Q: What does HSE06 give for a Mn-on-Lu substitution (MnLu) in M-type TaLuO₄ (1 in 4)?
A: The a-axis length is 6.790 Å, the b is 10.91 Å, the c-axis lattice parameter is 4.976 Å, the average distance from the dopant site to its 8 nearest neighbors is 2.366 Å and the relative variation of the volume per atom is -1.295 %.

Q: What does PBEsol give for Sn₃Pd₂Ca₃ (C2/m)?
A: The average DOS within approximately ±0.2 eV of the Fermi level is 0.432 states/eV per atom, the VRH shear modulus G is 26.77 GPa, the Young's modulus (Voigt–Reuss–Hill average) is 68.43 GPa, the isotropic Poisson ratio (VRH) is 0.278, the polycrystalline P-wave velocity is 3.840 km/s and the transverse sound velocity v_t of the polycrystalline aggregate is 2.130 km/s.

Task: estimate the HSE06 result for AgCNS (C2/c).
Answer: calculated VBM–CBM gap 3.86 eV
Measurements on AgCNS (C2/c) find a band gap of 3.4 eV (powder, nanostructure, diffuse reflectance).

Q: What does PBEsol give for a neutral Au-on-In antisite defect (AuIn) in InZn₂Au₂ (P4/mbm) (30-atom cell)?
A: The average DOS within approximately ±0.4 eV of the Fermi level is 0.286 states/eV per atom.

Q: What does r2SCAN give for an In-on-Bi substitution (InBi) in BiCoLa₃ (R3̄m) (1 in 7)?
A: The average DOS within approximately ±0.4 eV of the Fermi level is 0.838 states/eV per atom.

Q: What does r2SCAN+D3(BJ) give for a neutral vacancy on the Hf sublattice (VHf) (site 4 of 4) in ordered HfSe₁.₇₅Te₀.₂₅ (P3m1) (36-atom cell)?
A: The mean radial displacement of the defect's first coordination shell (positive outward) is -0.087 Å and the max. displacement of host atoms is 0.198 Å.

Task: estimate the PBEsol result for NiCo₈Fe₂Mn (Cmm2) (remark: doubtful).
Answer: volume 10.5 Å³/atom

Q: What does optB88-vdW give for the In₄Au₃Sb₂(100) surface (Immm) (9.3 Å film)?
A: The average DOS within approximately ±0.2 eV of the Fermi level is 0.369 states/eV per atom.

Q: What does HSE06 give for RhNbTaTi (P4mm)?
A: The calculated VBM–CBM gap is 0.00 eV.

Task: estimate the PBEsol result for a Ti-on-Pu substitution (TiPu) in Pt₂Pu (Fd3̄m) (1 in 8).
Answer: a-axis length 7.565 Å, average distance from the dopant site to its 16 nearest neighbors 3.144 Å and relative variation of the volume per atom -1.397 %

Task: estimate the PBEsol result for the (110) surface of Ca3FeN3 (Cmcm) (12.8 Å film).
Answer: magnetic moment 0.36 Bohr magnetons per atom

Q: What does HSE06 give for a neutral Al-on-Sb antisite in Ga2Al2P3Sb (P3m1) (32-atom cell) (remark: doubtful)?
A: The net magnetic moment of the simulation cell (spin only) is 0.500 μB and the maximum local spin moment is 0.048 μB.

Q: What does r2SCAN give for the (100) surface of WMoCr (P4/nmm) (6.1 Å film)?
A: The γ_surf is 3.63 J/m2.

Task: estimate the HSE06 result for the (110) surface of Mn5Fe2Ni3 (Cmmm) (6.9 Å film).
Answer: magnetic moment 2.80 Bohr magnetons per atom

Q: What does HSE06 give for BiSnCuCo (P3m1)?
A: The average DOS within approximately ±0.2 eV of the Fermi level is 0.437 states/eV per atom and the Fermi velocity averaged over the Fermi surface is 6.656 10⁵ m/s.

Q: What does HSE06 give for an Y-on-Ti substitution (YTi) (12-fold site) in Ti₅Se₄ (I4/m) (1 in 15)?
A: The average DOS within approximately ±0.4 eV of the Fermi level is 0.567 states/eV per atom.

Q: What does r2SCANh give for V substituting for Se in MgSeO4 (I-4) (1 in 8)?
A: The calculated max. energy gap near E_F is 4.692 eV, the calculated ε(lowest unoccupied) − ε(highest occupied) is 0.000 eV, the net magnetic moment of the simulation cell (spin only) is 1 μB and the maximum local spin moment is 0.261 μB.

Task: estimate the r2SCAN+D3(BJ)-ATM result for a P-on-Se substitution (PSe) in ordered W₀.₅Mo₀.₅S₁.₅Se₀.₅ (P3̄m1) (1 in 6) (remark: doubtful).
Answer: net magnetic moment of the simulation cell (spin only) 0.245 μB and maximum local spin moment 0.046 μB

Task: estimate the HSE03 result for the Al₂CaTe₄(100) surface (P4/nbm) (4.0 Å film) (remark: doubtful: it includes the strain energy of another functional's geometry).
Answer: γ_surf 0.16 J/m2

Q: What does PBEsol give for the TbB₆(111) surface (Pm3̄m) (9.4 Å film)?
A: The work function is 4.54 eV.
In the lab, TbB6 (Pm-3m) shows a work function of 3.26 eV (thermionic emission).

Q: What does HISS give for a Cd-on-Zn substitution (CdZn) in Zn₄Mg₅ (I4/mmm) (1 in 12)?
A: The average DOS within approximately ±0.4 eV of the Fermi level is 0.291 states/eV per atom.

Q: What does HSE06 give for Ni₄Pt₂Pd₂Co (Imm2) (remark: doubtful: it includes the strain energy of another functional's geometry)?
A: The ΔH_mix relative to CoPt₄Ni₄ (I4/mmm) and CoPd₄Ni₄ (I4/mmm) is -5.464 meV per atom.

Task: estimate the vdW-DF-cx result for a Ge-on-Te substitution (GeTe) in NiAs-type MgTe (P6₃/mmc) (4.17% Ge) (remark: doubtful).
Answer: calculated max. energy gap near E_F 0.312 eV
As measured, undoped MgTe (phase not stated) has a band gap of 3.49 eV.

Task: estimate the r2SCAN result for the (100) surface of SrAu2SiSe4 (I222) (6.6 Å film).
Answer: γ_surf 0.34 J/m2

Task: estimate the HISS result for TaTi5Fe2 (P-4m2) (remark: doubtful: it relaxed to a cell whose proportions differ from the given one's by over 8%).
Answer: calculated VBM–CBM gap 0.00 eV

Task: estimate the PBEsol result for a neutral vacancy on the Y sublattice (VY) (6-fold site) in ZnY₄N₃ (P6₃/mmc) (48-atom cell).
Answer: average DOS within approximately ±0.4 eV of the Fermi level 0.437 states/eV per atom

Task: estimate the LDA result for the ordered Mg₀.₂Zn₀.₈Se(100) surface (I4̄) (4.5 Å film).
Answer: ionization potential (IP) 5.91 eV

Task: estimate the HSE06 result for Fe₃O₄ (I4₁/amd).
Answer: maximum local spin moment 4.020 μB
Measurements on Fe3O4 (Fd-3m) find an ordered moment of 3.7 μB (powder, for Fe, 298 K, B (octahedral) site, room temperature uncertain).

Q: What does HSE06 give for the (110) surface of VMnAl2 (F-43m) (12.4 Å film) (remark: doubtful)?
A: The work function is 4.27 eV.

Task: estimate the PBEsol result for a neutral vacancy on the Mo sublattice (VMo) in Mo₂FeKO₈ (P3̄) (36-atom cell) (remark: doubtful: two programs disagree under PBEsol).
Answer: net magnetic moment of the simulation cell (spin only) 15 μB

Q: What does HSE06 give for AlW₂ (P3̄m1)?
A: The average DOS within approximately ±0.2 eV of the Fermi level is 0.396 states/eV per atom and the Fermi velocity averaged over the Fermi surface is 7.014 10⁵ m/s.

Task: estimate the PBEsol result for Sc2MoO6 (P42/mnm).
Answer: volume 11.6 Å³/atom